Calculations on Au<sub>3</sub>Cu<sub>3</sub>Sn<sub>2</sub> (Amm2) (+1.5% shear strain between [010] and [100]) with PET-OMat-S (machine-learned potential) yield a strain-induced change in total energy of 0.145 meV atom⁻¹ and a σ<sub>shear</sub> of 0.198 GPa.

With DFT (PBEsol), we obtain for O<sub>6</sub>TeW (Pmm2) a mean atomic volume of 13.7 Å³/atom.

With DFT-LDA, we obtain for Pb2TiMoO6 (Fm-3m) (remark: doubtful) a net magnetization of 0.00 Bohr magnetons per atom.

Calculations on omega-phase Ti with EAM (force field) yield a mean atomic volume of 17.5 Å³/atom. When Ti (P63/mmc) is measured, the volume is 17.64 Å³/atom (diffraction).

With SevenNet-l3i5 (machine-learned potential), we obtain for Mg<sub>2</sub>MnO<sub>6</sub>Ti (P4/mmm) (remark: not the ground state) a minimum optical phonon frequency ω<sub>min</sub> at the Γ point (imaginary modes negative) of -279.2 1/cm.

Calculations on LiO<sub>6</sub>RbTa<sub>2</sub> (Pmm2) with DFT (PBEsol) yield a cell parameter a of 3.991 angstrom, a lattice parameter b of 7.964 angstrom, a c-axis length of 4.016 angstrom, a density of 7.161 g/cm3, a nearest-neighbor distance averaged over all atoms of 2.032 angstrom and a minimum first-shell distance around Li of 2.002 angstrom.

Calculations on Co<sub>3</sub>Mn (P-6m2) with DFT (r2SCAN) yield an average DOS within approximately ±0.2 eV of the Fermi level of 0.712 states/eV per atom, a mean carrier speed at the Fermi energy of 3.045 10⁵ m/s, a spin polarization near E<sub>F</sub> of -49.95 % and a largest on-site spin moment of 3.127 μ_B. In the lab, Co0.75Mn0.25 (alloy, Fm-3m) shows an ordered moment of 0.6 μB (for Co, average moment).

Calculations on MoNbS<sub>2</sub>Se<sub>2</sub> (P3m1) (+1.6% biaxial strain in the (0001) plane) with PBE+D3(BJ) yield a perpendicular strain ε<sub>⊥</sub> along the (0001) normal of -0.544 %.

Calculations on TiMo3N4 (P2/m) (-0.8% biaxial strain in the (100) plane) with DFT (PBEsol) yield a mean atomic volume of 9.6 Å³/atom.

Calculations on AsGa<sub>4</sub>P<sub>3</sub> (P-4m2) (-2.4% biaxial strain in the (001) plane) with DFT-LDA yield a minimum optical phonon frequency ω<sub>min</sub> at the Γ point (imaginary modes negative) of 70.80 1/cm.

With revPBE, we obtain for BiNa<sub>2</sub>O<sub>6</sub>Ta (P4/mmm) (remark: doubtful: it includes the strain energy of another functional's geometry) a ΔE<sub>f</sub> of -1.65 eV atom⁻¹.

With PBEsol+D3, we obtain for CdMg<sub>3</sub>O<sub>6</sub>Zn<sub>2</sub> (Cm) (+1.2% biaxial strain in the (001) plane) a mean atomic volume of 12.6 Å³/atom.

With DFT (r2SCAN), we obtain for AlN (Fm-3m) (-1.6% biaxial strain in the (111) plane) (remark: without LO-TO splitting) an ω<sub>max</sub>(Γ) of 514 1/cm. In experiments on AlN (F-43m), the highest zone-centre phonon is 646 cm⁻¹ (film, infrared spectroscopic ellipsometry).

Calculations on MgO<sub>6</sub>Sr<sub>2</sub>W (I4/m) with DFT (r2SCAN) yield a minimum optical phonon frequency ω<sub>min</sub> at the Γ point (imaginary modes negative) of 25.80 1/cm.

With DFT-LDA, we obtain for Ca4CSeI2 (C2/m) a hole conductivity effective mass (directional harmonic mean) of 1.953 mₑ.

With MS2, we obtain for CdSe<sub>2</sub>Zn (R3m) (+2% biaxial strain in the (0001) plane) a calculated E<sub>g</sub> (direct) of 1.163 eV. As measured, unstrained CdSe2Zn (alloy, F-43m) has a band gap of 2.1 eV (experimental value quoted from Adachi's 2009 compilation).

Calculations on Al<sub>2</sub>EuSi<sub>2</sub> (P-3m1) (on the lattice of CaAl2Si2) with DFT (PBEsol) yield a calculated band gap E<sub>g</sub> of 0.00 eV.

Calculations on gamma-MoC (P-6m2) with SevenNet-0 (machine-learned potential) yield an elastic tensor component C<sub>44</sub> of 149.9 GPa, a Voigt-Reuss-Hill Poisson ratio ν<sub>VRH</sub> of 0.329, a longitudinal acoustic velocity (polycrystalline average) of 7.914 km s⁻¹, an aggregate shear-wave velocity V<sub>S</sub> of 3.994 km s⁻¹ and an elastic-constant Debye temperature T<sub>D</sub> of 608.4 K. In the lab, MoC (hexagonal) shows a Poisson's ratio of 0.204. In the lab, MoC (phase not stated) shows a Debye temperature of 620 K.

With PET-OMat-S (machine-learned potential), we obtain for AlSi<sub>2</sub>Y<sub>2</sub> (Immm) (+0.75% biaxial strain in the (001) plane) a mean atomic volume of 20.7 Å³/atom. Experimentally, unstrained AlSi2Y2 (Immm) has a volume of 20.17 Å³/atom (diffraction).

Calculations on pyrargyrite (Ag<sub>3</sub>S<sub>3</sub>Sb) (R3c) (at 1 GPa) with DFT (PBEsol) yield an electron band mass of 0.40 mₑ.

With DFT (r2SCAN), we obtain for SiO2 (P6222) (remark: doubtful: it includes the strain energy of another functional's geometry) an energy per atom referenced to the P41212 structure of 5.11 meV atom⁻¹.

Calculations on Sc2MnS4Cl2 (I4/mmm) (+1.5% shear strain between [110] and [001]) with MACE-MPA-0 (machine-learned potential) yield a strain-induced change in total energy of -1.930 meV atom⁻¹ and a σ<sub>shear</sub> of 0.224 GPa.

Calculations on cubic Cs<sub>3</sub>Sb (Fm-3m) with DFT (r2SCAN) yield an electron band mass of 0.19 mₑ.

With DFT (r2SCAN), we obtain for stannite CdCu<sub>2</sub>S<sub>4</sub>Sn (I-42m) (-1.2% biaxial strain in the (001) plane) a strain-induced change in total energy of 1.568 meV atom⁻¹ and a mean in-plane stress σ<sub>∥</sub> (positive = tensile) of -0.937 GPa.

With PET-OMAD-S (machine-learned potential), we obtain for La3Ge2N3O4 (Immm) (remark: without LO-TO splitting) an ω<sub>max</sub>(Γ) of 817 1/cm.

With DFT (r2SCAN), we obtain for 15R-CSi (-1% biaxial strain in the (0001) plane) a hole conductivity effective mass (directional harmonic mean) of 0.694 mₑ, a strain-induced change in total energy of 4.128 meV atom⁻¹ and a mean in-plane stress σ<sub>∥</sub> (positive = tensile) of -6.525 GPa. Measurements on unstrained CSi (4H, P63mc) find a hole mass of 1 m_e (300 K).

With DFT (PBEsol), we obtain for NaNbS<sub>2</sub> (P6<sub>3</sub>/mmc) (+3% biaxial strain in the (10-10) plane) an electron band mass of 0.54 mₑ.

With PET-OMat-S (machine-learned potential), we obtain for As<sub>4</sub>B<sub>3</sub>Ga (R3m) a mean atomic volume of 16.1 Å³/atom.

Calculations on tetragonal barium calcium titanium oxide (BaCaTi2O6) (P4/mmm) with rVV10 (remark: doubtful) yield a hole conductivity effective mass (directional harmonic mean) of 1.210 mₑ.

With PBE+D3(BJ), we obtain for Mo<sub>3</sub>S<sub>4</sub>Se<sub>4</sub>W (Cm) (+3% uniaxial strain along [001]) a longest W bond length in the first coordination shell of 2.529 angstrom and an average Poisson strain of -0.536 %.

With r²SCANh, we obtain for F<sub>6</sub>NaRbTi (F-43m) a calculated E<sub>g</sub> (direct) of 6.388 eV.

Calculations on GeSi (P6<sub>3</sub>/mmc) with optB86b-vdW yield a mean atomic volume of 18.5 Å³/atom.